DFT results

crystal  symmetry  method  result  experiment
HgAu2S4  P-1  r2SCAN+rVV10  net magnetic moment 0.00 μB per atom  -
Yb3TlC  Pm-3m  r2SCAN  largest atomic moment 0.41 μB; magnetisation 0.21 T; size of the spin polarisation at Fermi level 72 %; lead of parallel spins over the best other order 8 meV per magnetic atom  -
TiCu2Zn  Fm-3m  r2SCAN  volume 13.1 Å³ per atom  -
Tl3TiOBr5  P1  r2SCAN+rVV10  density 6.18 g/cm³; cohesive energy 3.60 eV/atom  -
CsNiI3  Pm-3m  r2SCAN+rVV10  volume 34.5 Å³ per atom  CsNiI3 (P63/mmc): volume 36.41 Å³/atom (100 K, diffraction)
CaFe2PtO6  R3  r2SCAN  net magnetic moment 0.00 μB per atom  -
Bi2MnO3F3  Pc  r2SCAN+rVV10  volume 13.3 Å³ per atom  -
TcMnSi2  P2_1  PBEsol  volume 12.3 Å³ per atom  -